DFT (PBEsol) gives ordered Si0.5Ge0.125Sn0.375 [No. 215] a νH of 0.241, an empirically predicted hardness HV of 6.147 GPa, a vL (polycrystal) of 5.205 km s⁻¹, a transverse elastic wave velocity in the polycrystal of 3.038 km s⁻¹ and a ΘD (elastic) of 341.0 K.
rMS-RPBEl gives intermetallic AgSc4Zr [No. 123] a mean atomic volume of 23.6 Å^3/atom.
DFT (PBEsol) predicts that Mg4ZnSe5 [R3m] has a compression modulus of 51 GPa.
hybrid DFT (HSE06) gives Al3 As2 P1 [No. 186] (-2% uniaxial deformation along [1-100]) a calculated minimum vertical band gap of 2.660 eV.
SCAN predicts that intermetallic MgRu2Al3 [No. 123] (remark: doubtful: it includes the strain energy of another functional's geometry) has an E_form of -0.67 eV atom⁻¹.
DFT (PBEsol) gives As1 Ba4 Br1 Cl1 Rh1 [No. 10] (-1% uniaxial deformation along [010]) (remark: doubtful) a relative permittivity εr (electronic contribution, averaged over directions) of 7.428 and a polarization-averaged long-wavelength refractive index of 2.725.
GW (G0W0@r²SCAN) predicts that scheelite-type ScVO4 [No. 88] ((001) biaxial strain, ε = -0.75%) has a calculated energy band gap of 4.11 eV. Experimentally, unstrained ScVO4 (I41/amd) has an optical gap of 3.49 eV (77 K, lowest band of the luminescence excitation spectrum).
DFT (r2SCAN) predicts that intermetallic TaMoIr2 [No. 47] has a resistivity ρ at 300 K of 12.0 μΩ·cm.